First-principles data

1. ordered HgSe0.5Te0.5 in Pmc21: PBE+D4 (remark: doubtful: it includes the strain energy of another functional's geometry) formation energy -0.10 eV atom⁻¹
2. Ge4Si3Ta in P-43m: LDA cell length a 5.607 Å
3. BiCoZr in F-43m: GGA-PBE calculated VBM–CBM gap 0.99 eV
4. cobalt monoboride in Pnma, (100) surface, d_slab = 7.7 Å: GGA-PBE density of states within about 0.2 eV of the Fermi energy 0.734 states/eV per atom
5. CuRu3 in Pm-3m: BLYP magnetization M 0.38 μB/atom
6. half-Heusler GaLiSi: optB86b-vdW atomic volume 16.7 Å3/atom; vs measured: volume = 18.83 Å³/atom (diffraction)
7. orthorhombic palladium monosilicide, neutral vacant silicon site, 32-atom host supercell: r²SCAN average outward breathing displacement of the defect's nearest neighbours 0.010 Å, largest displacement of a host atom 0.102 Å
8. S2Se4Sn3 in Cm: PBEsol+D3 (remark: doubtful: it includes the strain energy of another functional's geometry) formation energy -0.42 eV atom⁻¹
9. NbWSe4 in P-3m1, As substituting for Se (site 4 of 4), 1 in 24: PET-MAD-S 1.6 (machine-learned potential) (remark: doubtful: it includes the strain energy of another functional's geometry) energy of substitution 1.48 eV
10. silver sulfide in Cmcm, iodine dopant on a sulfur site, on 1 of 8 sublattice sites: SCAN (remark: doubtful: it includes the strain energy of another functional's geometry) energy of substitution 1.34 eV
11. Mg6S5Se in P31m: GGA-PBEsol reciprocal of the direction-averaged inverse hole effective mass 0.639 mₑ, Voigt–Reuss–Hill shear modulus 17.22 GPa, Young's modulus (Voigt–Reuss–Hill average) 46.89 GPa, frequency of the highest optical mode at Γ in the computed cell 346.8 1/cm, mixing enthalpy with respect to P63mc MgSe and P63mc MgS 2.110 meV per atom, Hill-averaged Poisson ratio 0.361
12. cesium calcium chloride in Cmmm, neutral vacant cesium site, biaxial ε_∥ = -1.5%, (110) plane in the ordered lattice's basis, cell size 30 atoms, μ_i at pure-element values: GGA-PBE E_form 5.37 eV
13. SnGeO4 in Pmn21, neutral Ge vacancy, 24-atom cell: optB88-vdW cell spin magnetic moment 3.989 μB, highest spin magnetic moment among all atomic sites 0.604 μB
14. ordered HgS0.5Te0.5 in R3m, bismuth dopant on a tellurium site, on 1 of 7 sublattice sites: LAK density of states within about 0.4 eV of the Fermi energy 0.162 states/eV per atom
15. Fe3Ni2 in C2/m: EAM (force field) atomic volume 11.6 Å3/atom
16. AlGa2In3P6 in P3m1: GFN1-xTB (tight binding) Voigt–Reuss–Hill shear modulus 29.85 GPa, Young's modulus (Voigt–Reuss–Hill average) 78.48 GPa, single-crystal elastic constant C11 111.2 GPa, single-crystal elastic constant C12 52.06 GPa, single-crystal elastic constant C13 43.61 GPa, single-crystal elastic constant C33 134.2 GPa